GGA-PBEsol run on C2SbSnZr4 (P-6m2) finished: volume = 17.5 Å³/atom
GGA-PBEsol run on Ca4IrLa4Ru (I4/mmm), under biaxial strain of +1% in the (001) plane finished: volume = 35.4 Å³/atom
r²SCAN run on Cu2GaPSe4 (I-42m) finished: volume = 22.5 Å³/atom
LDA run on WCuAl2 (I4/mmm) finished: volume = 13.8 Å³/atom
r²SCAN run on BaN8OSi6 (Imm2), under biaxial strain of -1.2% in the (001) plane finished: volume = 11.7 Å³/atom
PET-MAD-S 1.6 (machine-learned potential) run on AuCu5 (P4/mmm) finished: volume = 12.6 Å³/atom
r2SCAN+rVV10 run on Fe2CoGe (P4/mmm), +0.5% biaxial strain in the (100) plane finished: volume = 12.1 Å³/atom
r²SCAN run on OSrTeZn (P63mc), under biaxial strain of +1.5% in the (10-10) plane finished: volume = 23.9 Å³/atom
r2SCAN+rVV10 run on TiWS2Te2 (P-6m2) finished: volume = 22.3 Å³/atom
GGA-PBEsol run on Ca2O3Sr (P-3m1) finished: volume = 14.7 Å³/atom
N12 run on TaW2B6 (R-3m) finished: volume = 8.9 Å³/atom
rMS-RPBEl run on Al2Mn3Zr (P4/mmm) finished: volume = 15.7 Å³/atom
SevenNet-0 (machine-learned potential) run on GeO6Sc2Sn (R3) finished: volume = 12.9 Å³/atom
HISS run on C4Ca3Fe4La (I4mm), under biaxial strain of -0.5% in the (100) plane finished: volume = 16.2 Å³/atom
LDA run on B2FeMn (Amm2) finished: volume = 7.7 Å³/atom
r2SCAN+rVV10 run on Ru3SiZn2 (Cmmm) finished: volume = 12.9 Å³/atom
HSE run on Au2GaMn (Fm-3m) finished: volume = 16.8 Å³/atom
GGA-PBEsol run on Al2AsIn2P3 (R3m) finished: volume = 23.4 Å³/atom
SevenNet-0+D3(BJ) (machine-learned potential) run on LaYTa2O8 (P2) finished: volume = 13.1 Å³/atom
HSE run on SZr2 (P63/mmc), ε_[0001] = +0.75%, uniaxial finished: volume = 20.2 Å³/atom
BLYP run on A15 InNb3 finished: volume = 19.7 Å³/atom [expt.: volume 18.64 Å³/atom (diffraction)]
r²SCAN run on Au4Bi3In2Sb2Sn (I-42m) finished: volume = 26.6 Å³/atom
N12 run on ScAuAg (P4/mmm) finished: volume = 18.1 Å³/atom
r²SCAN run on Na3O3Sc (Pm-3m) finished: volume = 12.7 Å³/atom
LDA run on AuTa (P4/nmm) finished: volume = 16.9 Å³/atom
r²SCAN run on AgCuSb2 (Amm2) finished: volume = 23.6 Å³/atom
r2SCAN+D3(BJ)-ATM run on LiYTe2 (I41/amd) finished: volume = 28.5 Å³/atom
rVV10 run on MgSnS3 (R-3) finished: volume = 21.8 Å³/atom
PET-OMat-S (machine-learned potential) run on dizirconium carbide (Zr2C) (P42/mnm) finished: volume = 17.2 Å³/atom
MACE-MPA-0 (machine-learned potential) run on Na2LuScSeS3 (Pm) finished: volume = 22.0 Å³/atom
HSE run on NbAuPd (Cmme) finished: volume = 16.6 Å³/atom
GGA-PBEsol run on Al5Ti3 (Fmm2) finished: volume = 16.1 Å³/atom